Simulation summary

Ni₃InAl₂ [P4/mmm] by DFT-r2SCAN -> electrical resistivity at 300 K 6.5 μΩ-cm
Sc3Pt2Zn [P4/mmm] by DFT-HSE06 -> compression modulus 113 GPa
In₃N₂P [I4̄m2] by DFT-r2SCAN (remark: without LO-TO splitting) -> highest optical phonon frequency at Γ 503 cm⁻¹
CdHgZn2Se4 [P3m1], at 2 GPa by mTASK -> computed energy band gap 1.47 eV
VMn₂Ga [P4/mmm] by PET-OMat-S (machine-learned potential) -> volume 12.6 Å³ per atom; vs measured: VMn2Ga (Fm-3m): volume = 14.15 Å³/atom (diffraction)
BaCu₂TiO₃Se [P1] by DFT-r2SCAN -> volume 17.2 Å³ per atom
tetragonal PbTiO₃, +3% equibiaxial strain in (100), other strain components zero by HISS -> computed direct band gap 4.489 eV
Co2PdPtNi8 [C2/m] by DFT-HSE06 -> ΔH_f -0.23 eV atom⁻¹
Cu₇Si [Fm3̄m] by DFT-r2SCAN (remark: doubtful: the k-mesh, or the interpolation on it, may be too coarse) -> average DOS within approximately ±0.2 eV of the Fermi level 0.255 states/eV per atom
CsNbO₃ [P4mm] by AM05 (remark: doubtful) -> hole conductivity effective mass (directional harmonic mean) 1.619 m₀
In₃Al₂NAs₄ [R3m] by DFT-PBEsol -> compression modulus 69 GPa
Ti₂NiAu [P4mm] by DFT (LDA) -> volume 14.3 Å³ per atom
BaInAu2Zn [I-4m2] by MACE-MPA-0 (machine-learned potential) -> volume 25.3 Å³ per atom
Mg₂Zn₃SSe₄ [R3m] by DFT-PBEsol -> electron band mass 0.14 m₀
CuGa3As2Te2 [P-4m2], +0.5% biaxial strain in the (110) plane by evGW0@r²SCAN -> computed energy band gap 0.69 eV
SrLaNS [R3m] by PET-MAD-S 1.6 (machine-learned potential) -> compression modulus 74 GPa
B2 RhAl by DFT-r2SCAN -> average DOS within approximately ±0.2 eV of the Fermi level 0.261 states/eV per atom, average electron speed at the Fermi level 5.894 10⁵ m/s
Mo2RhCo [Pmmm] by DFT (LDA) (remark: doubtful: it includes the strain energy of another functional's geometry) -> ΔH_f -0.10 eV atom⁻¹
FeMn₄ [I4/m] by DFT-PBEsol -> average DOS within approximately ±0.4 eV of the Fermi level 1.236 states/eV per atom, largest local magnetic moment (spin contribution) 1.339 μ_B
CdTiO₃ [R3c] by DFT-r2SCAN -> low-frequency dielectric constant 36.9; vs measured: CdTiO3 (orthorhombic distorted perovskite, Pnma): static permittivity = 250 (298 K)
W₂CoIr₃ [R3̄m] by DFT-HSE06 (remark: not the ground state) -> average DOS within approximately ±0.2 eV of the Fermi level 0.611 states/eV per atom, near-E_F spin polarization 0.59 %, largest local magnetic moment (spin contribution) 1.957 μ_B
CoAsO₄ [C2/m], biaxially strained by -2.4% in the (100) plane by rVV10 -> volume 10.4 Å³ per atom
Rh₆CuNiAl₄ [I4/mmm] by DFT (LDA) (remark: doubtful: it includes the strain energy of another functional's geometry) -> enthalpy of mixing ΔH_mix from the P4/mmm end members Rh₃CuAl₂ and Rh₃NiAl₂ 0.272 meV/atom
CaMg₃O₄ [Cmmm] by DFT-r2SCAN -> θ_D from the mean sound velocity 839.0 K